DFT results

formula  symmetry  case  method  V/N [Å3/atom]  measured
ordered CoGe0.5Si0.5  P4/mmm, #123  -  AM05  11.2  -
Co2Si  Fm-3m, #225  no spin  LDA  11.5  Co2Si (Pnma): volume = 10.89 Å³/atom (diffraction)
Sc4O3S3  P2/m, #10  -  SevenNet-0 (machine-learned potential)  15.8  -
GdVO4  I41/amd  -  PBE+U  14.3  volume = 13.86 Å³/atom (293 K, diffraction)
ordered Sc0.5In0.5N  P-6m2, #187  +1.2% uniaxial strain along [0001]  PBE  14.4  -
Mo3ReS8  P-6m2, #187  -  PBE+D3(BJ)  17.1  -
Ta5C2N3  R-3m, #166  at 8 GPa  r2SCAN  10.7  -
TiNiGeSi  Pm, #6  -0.8% biaxial strain in the (001) plane  MACE-MPA-0 (machine-learned potential)  14.2  -
alpha-WO3  P4/ncc, #130  -  PET-OMat-S (machine-learned potential)  14.3  volume = 13.74 Å³/atom (diffraction)
KNbO3  Pm, #6  -  PET-OMAD-S (machine-learned potential)  12.9  volume = 13.00 Å³/atom (diffraction)
Cd3S2Se  Cm, #8  -  MACE-MPA-0 (machine-learned potential)  27.6  -
Mg4NSbBr2  I-4m2  -  SevenNet-0 (machine-learned potential)  22.2  -
Co3NiSi8  C2/m, #12  -  GFN1-xTB (tight binding)  13.9  -
CuAl4  Ccce  at 5 GPa  PBEsol  15.7  -
Hf2ZrCP  R3m, #160  -  PET-MAD-S 1.6 (machine-learned potential)  17.3  -
Zr6BiSb  P-6m2, #187  -  RPBE  23.4  -
RhCuAl4  I422, #97  -2% uniaxial strain along [110]  MACE-MPA-0 (machine-learned potential)  15.1  -
B2 RuV  -  -  PBE  13.5  volume = 13.50 Å³/atom (diffraction)
ordered ZnS0.5Se0.5  P3m1, #156  +1% biaxial strain in the (0001) plane  PBEsol  21.1  -
HfZr3O8  P-4m2  +1.5% biaxial strain in the (001) plane  PBE  11.8  -
Rb3NaLi4S4  P-43m  -  LDA  25.1  -
FeSi-type RuGe  -  -  PBE  14.6  -
MgHfO3  R3m  -  r2SCAN  13.8  -
wurtzite SiGe  P63mc  -  PET-OMAD-S (machine-learned potential)  21.2  -
InGa2N3  Cm, #8  -2% biaxial strain in the (100) plane  GFN1-xTB (tight binding)  13.8  -
HfSiO4  Cmmm, #65  -2% biaxial strain in the (001) plane  PET-OMAD-S (machine-learned potential)  9.8  unstrained HfSiO4 (I41/amd): volume = 10.73 Å³/atom (diffraction)
Al3SbAs2  P3m1, #156  -3% biaxial strain in the (0001) plane  LDA  23.2  -
PbH2  P41212, #92  -  LDA  15.0  -
Ga4TeSe2S  P3m1, #156  -  PBE+D3(BJ)  25.1  -
BaSr2Hf3O9  P4/mmm  -  PBEsol  13.9  -
Nb2MnCo3  P63/mmc, #194  -  PBEsol  12.4  -
MgZnO2  C2/m  -  PBE  9.9  -